As measured, Cd2GeO4 (Pnma) has a volume of 13.54 Å³/atom (diffraction). olivine Cd2GeO4 was studied in DFT (PBEsol), where its mean atomic volume equals 13.7 Å^3/atom.
Within revPBE+D3, NaInO2 (R-3m, #166) is found to have a mean atomic volume of 12.5 Å^3/atom.
Measurements on NaGe3P3 (Pmc21) find a volume of 22.51 Å³/atom (93 K, diffraction). NaGe3P3 (Pmc21) was studied in PBE+D3, where its mean atomic volume equals 21.8 Å^3/atom.
In experiments on Cu2NiSn (Fm-3m), the volume is 13.26 Å³/atom (diffraction). L21 Cu2NiSn was studied in PET-OMat (a learned potential that was trained on PBE), at its own relaxed structure and not DFT's, where its mean atomic volume equals 13.9 Å^3/atom.
Experiment gives BeSiN2 (Pna21) a volume of 8.36 Å³/atom (diffraction). orthorhombic BeSiN2 (Pna2_1, #33) was studied in revPBE+D3, where its mean atomic volume equals 8.2 Å^3/atom.
Measurements on Cs2Hg6S7 (P42nm) find a volume of 27.62 Å³/atom (215 K, diffraction). Cs2Hg6S7 (P4_2nm, #102) was studied in DFT (PBEsol), where its mean atomic volume equals 27.0 Å^3/atom.
As measured, LaSb (Fm-3m) has a volume of 33.93 Å³/atom (diffraction). rock-salt LaSb (Fm-3m) was studied in r2SCANh, where its mean atomic volume equals 35.2 Å^3/atom.
Experimentally, KMgF3 (Pm-3m) has a volume of 12.67 Å³/atom (diffraction). cubic perovskite KMgF3 was studied in rev-vdW-DF2, where its mean atomic volume equals 12.9 Å^3/atom.
When LuFeO3 (Pnma) is measured, the volume is 10.94 Å³/atom (diffraction). LuFeO3 orthoferrite was studied in hybrid DFT (HSE06), where its mean atomic volume equals 10.9 Å^3/atom.
As measured, Tc (P63/mmc) has a volume of 14.30 Å³/atom (diffraction). Within vdW-DF-cx, hexagonal close-packed Tc is found to have a mean atomic volume of 14.1 Å^3/atom.
In experiments on Sb2O5 (C2/c), the volume is 11.37 Å³/atom (diffraction). Within B3LYP, Sb2O5 (C2/c, #15) is found to have a mean atomic volume of 11.9 Å^3/atom.
As measured, Ta3N5 (Cmcm) has a volume of 12.82 Å³/atom (diffraction). orthorhombic Ta3N5 was studied in PBE+D3, where its mean atomic volume equals 12.8 Å^3/atom.